Computed values

Calculations on rhombohedral niobium phosphide (#160) with PBEsol yield a theoretical band gap of 0.00 eV. In experiments on NbP (I41md), the band gap is 0 eV (a metal, no gap).